When SrAg<sub>6</sub>As<sub>2</sub> (No. 123) is calculated with PET-MAD-S 1.6 (machine-learned potential), the shear modulus (Hill average) is 22.06 GPa, the Young's modulus (Hill average) is 59.81 GPa, the elastic constant C11 is 98.78 GPa, the elastic constant C12 is 43.55 GPa, the elastic constant C13 is 61.67 GPa and the elastic constant C33 is 93.10 GPa.
We ran PET-MAD-S 1.6+D3(BJ) (machine-learned potential) on Mg<sub>5</sub>ZnS<sub>4</sub>Te<sub>2</sub> (No. 156) and found that its shear modulus (Hill average) is 17.66 GPa, its Young's modulus (Hill average) is 47.52 GPa, its elastic constant C11 is 77.37 GPa, its elastic constant C12 is 39.07 GPa, its elastic constant C13 is 36.09 GPa and its elastic constant C33 is 83.73 GPa.
When Fe2Pt3Cu2 (C2/m) is calculated with MACE-MPA-0 (machine-learned potential), the shear modulus (Hill average) is 65.11 GPa, the Young's modulus (Hill average) is 175.1 GPa, the Poisson's ratio (Hill average) is 0.345, the longitudinal speed of sound in a polycrystal is 4.394 km/s, the transverse speed of sound in a polycrystal is 2.140 km/s and the elastic Debye temperature is 298.8 K.
We ran r2SCAN on VWO<sub>4</sub> (No. 31) (remark: doubtful) and found that its shear modulus (Hill average) is 56.16 GPa, its Young's modulus (Hill average) is 145.5 GPa, its Poisson's ratio (Hill average) is 0.295, its longitudinal speed of sound in a polycrystal is 5.173 km/s, its transverse speed of sound in a polycrystal is 2.790 km/s and its elastic Debye temperature is 411.2 K.
We ran PET-OMat-S (machine-learned potential) on IrFe<sub>5</sub> (No. 12) and found that its shear modulus (Hill average) is 71.45 GPa, its Young's modulus (Hill average) is 178.7 GPa, its Poisson's ratio (Hill average) is 0.251, its longitudinal speed of sound in a polycrystal is 4.395 km/s, its transverse speed of sound in a polycrystal is 2.536 km/s and its elastic Debye temperature is 368.8 K.
We ran SevenNet-l3i5 (machine-learned potential) on Pd<sub>7</sub>Au<sub>2</sub> (No. 162) and found that its shear modulus (Hill average) is 41.87 GPa, its Young's modulus (Hill average) is 115.5 GPa, its elastic constant C11 is 228.7 GPa, its elastic constant C12 is 130.2 GPa, its elastic constant C13 is 119.0 GPa and its elastic constant C33 is 247.4 GPa.
We ran GFN1-xTB (tight binding) on Cu<sub>7</sub>In (No. 225) and found that its shear modulus (Hill average) is 19.90 GPa, its Young's modulus (Hill average) is 55.03 GPa, its elastic constant C11 is 94.87 GPa, its elastic constant C12 is 70.14 GPa, its elastic constant C44 is 27.37 GPa and its Poisson's ratio (Hill average) is 0.383.
We ran PBEsol on Ba3Mo2O9 (R-3m) and found that its shear modulus (Hill average) is 58.24 GPa, its Young's modulus (Hill average) is 147.9 GPa, its elastic constant C11 is 213.1 GPa, its elastic constant C12 is 72.32 GPa and its elastic constant C13 is 59.54 GPa.
When SrZrTi<sub>2</sub>O<sub>7</sub> (No. 5) is calculated with MACE-MPA-0+D3(BJ) (machine-learned potential), the shear modulus (Hill average) is 30.55 GPa, the Young's modulus (Hill average) is 82.94 GPa, the Poisson's ratio (Hill average) is 0.357, the longitudinal speed of sound in a polycrystal is 5.947 km/s, the transverse speed of sound in a polycrystal is 2.802 km/s and the elastic Debye temperature is 380.7 K.
When Lu<sub>3</sub>ScO<sub>6</sub> (No. 148) is calculated with SevenNet-0 (machine-learned potential), the shear modulus (Hill average) is 68.08 GPa, the Young's modulus (Hill average) is 178.1 GPa, the elastic constant C11 is 261.2 GPa, the elastic constant C12 is 98.29 GPa, the elastic constant C13 is 116.8 GPa and the elastic constant C33 is 209.2 GPa.
When ordered SbAsSe<sub>1.5</sub>Te<sub>1.5</sub> (No. 160) is calculated with MACE-MPA-0+D3(BJ) (machine-learned potential), the shear modulus (Hill average) is 17.57 GPa, the Young's modulus (Hill average) is 44.80 GPa, the elastic constant C11 is 74.52 GPa, the elastic constant C12 is 25.12 GPa, the elastic constant C13 is 23.49 GPa and the elastic constant C33 is 32.36 GPa.
When Ta<sub>3</sub>Co<sub>4</sub>Ge<sub>2</sub>Si<sub>2</sub> (No. 71) is calculated with MACE-MPA-0 (machine-learned potential), the shear modulus (Hill average) is 108.1 GPa, the Young's modulus (Hill average) is 280.6 GPa, the Poisson's ratio (Hill average) is 0.298, the longitudinal speed of sound in a polycrystal is 5.840 km/s, the transverse speed of sound in a polycrystal is 3.133 km/s and the elastic Debye temperature is 438.1 K.
We ran PET-OMAD-S (machine-learned potential) on ScZr<sub>2</sub>NbC<sub>4</sub> (No. 74) and found that its shear modulus (Hill average) is 151.1 GPa, its Young's modulus (Hill average) is 367.1 GPa, its highest zone-centre vibration of the computed cell is 698.4 cm⁻¹, its energy relative to the P2/m order is 17.26 meV/atom, its Poisson's ratio (Hill average) is 0.215 and its longitudinal speed of sound in a polycrystal is 8.103 km/s.
When SrRu<sub>2</sub>S<sub>6</sub> (No. 162) is calculated with PET-OMAD-S (machine-learned potential), the shear modulus (Hill average) is 55.18 GPa, the Young's modulus (Hill average) is 138.3 GPa, the elastic constant C11 is 227.2 GPa, the elastic constant C12 is 162.5 GPa, the elastic constant C13 is -5.06 GPa and the elastic constant C33 is 159.4 GPa.
When Ta4VB6 (Cmmm) is calculated with PET-MAD-S 1.6 (machine-learned potential), the shear modulus (Hill average) is 203.8 GPa, the Young's modulus (Hill average) is 479.6 GPa, the Poisson's ratio (Hill average) is 0.177, the longitudinal speed of sound in a polycrystal is 6.503 km/s, the transverse speed of sound in a polycrystal is 4.074 km/s and the elastic Debye temperature is 613.5 K.
We ran r2SCAN on SrRuO<sub>3</sub> (No. 11) and found that its shear modulus (Hill average) is 73.44 GPa, its Young's modulus (Hill average) is 188.0 GPa, its Poisson's ratio (Hill average) is 0.280, its longitudinal speed of sound in a polycrystal is 6.192 km/s and its transverse speed of sound in a polycrystal is 3.422 km/s. In experiments on SrRuO3 (Pnma), the shear modulus is 60.1 GPa (sound velocities), the Young's modulus is 161 GPa (sound velocities), the Poisson's ratio is 0.343 (polycrystal, 97% dense, ultrasonic pulse-echo), the longitudinal speed of sound is 6.312 km/s (polycrystal, 295 K, experimental column of Table IV) and the transverse speed of sound is 3.083 km/s (polycrystal, 295 K, experimental column of Table IV).
We ran MACE-MPA-0 (machine-learned potential) on Y<sub>3</sub>Lu<sub>3</sub>Ta<sub>2</sub>O<sub>14</sub> (No. 5) and found that its shear modulus (Hill average) is 82.31 GPa, its Young's modulus (Hill average) is 206.7 GPa, its Poisson's ratio (Hill average) is 0.256, its longitudinal speed of sound in a polycrystal is 5.660 km/s, its transverse speed of sound in a polycrystal is 3.243 km/s and its elastic Debye temperature is 452.9 K.
When Ge<sub>7</sub>C (No. 215) is calculated with MACE-MPA-0 (machine-learned potential), the shear modulus (Hill average) is 29.01 GPa, the Young's modulus (Hill average) is 77.48 GPa, the elastic constant C11 is 104.8 GPa, the elastic constant C12 is 65.23 GPa, the elastic constant C44 is 37.51 GPa and the Poisson's ratio (Hill average) is 0.335.
When InAl<sub>2</sub>As<sub>2</sub>Sb (No. 8) (at the lattice parameters of InAl<sub>2</sub>P<sub>2</sub>Sb) is calculated with PET-OMAD-S (machine-learned potential), the shear modulus (Hill average) is 27.91 GPa, the Young's modulus (Hill average) is 74.96 GPa, the Poisson's ratio (Hill average) is 0.343, the longitudinal speed of sound in a polycrystal is 4.846 km/s, the transverse speed of sound in a polycrystal is 2.371 km/s and the elastic Debye temperature is 272.8 K.
We ran EAM (force field) on Ti<sub>7</sub>W<sub>5</sub> (No. 65) and found that its shear modulus (Hill average) is 80.40 GPa, its Young's modulus (Hill average) is 209.7 GPa, its Poisson's ratio (Hill average) is 0.304, its longitudinal speed of sound in a polycrystal is 5.259 km/s, its transverse speed of sound in a polycrystal is 2.789 km/s and its elastic Debye temperature is 362.4 K.
We ran BEEF-vdW on CaZn<sub>2</sub>Bi<sub>2</sub> (No. 164) (remark: doubtful: the cell is unstable against strain in DFT) and found that its shear modulus (Hill average) is 8.93 GPa, its Young's modulus (Hill average) is 24.58 GPa, its elastic constant C11 is 60.16 GPa, its elastic constant C12 is 23.25 GPa, its elastic constant C13 is 19.62 GPa and its elastic constant C33 is 52.91 GPa.
We ran MACE-MPA-0 (machine-learned potential) on YSc<sub>2</sub>InC (No. 123) and found that its shear modulus (Hill average) is 64.17 GPa, its Young's modulus (Hill average) is 154.7 GPa, its elastic constant C11 is 178.7 GPa, its elastic constant C12 is 63.10 GPa, its elastic constant C13 is 38.84 GPa and its elastic constant C33 is 155.6 GPa.
We ran PET-MAD-S 1.6 (machine-learned potential) on ordered InSe<sub>0.5</sub>S<sub>0.5</sub> (No. 10) (remark: doubtful: it relaxed to a cell whose proportions differ from the given one's by over 8%) and found that its shear modulus (Hill average) is 19.62 GPa, its Young's modulus (Hill average) is 48.35 GPa, its Poisson's ratio (Hill average) is 0.232, its longitudinal speed of sound in a polycrystal is 3.222 km/s, its transverse speed of sound in a polycrystal is 1.903 km/s and its elastic Debye temperature is 211.6 K.
We ran MACE-MPA-0+D3(BJ) (machine-learned potential) on C<sub>16</sub>H<sub>22</sub>O<sub>8</sub> (No. 2) and found that its shear modulus (Hill average) is 5.57 GPa, its Young's modulus (Hill average) is 14.79 GPa and its Poisson's ratio (Hill average) is 0.327.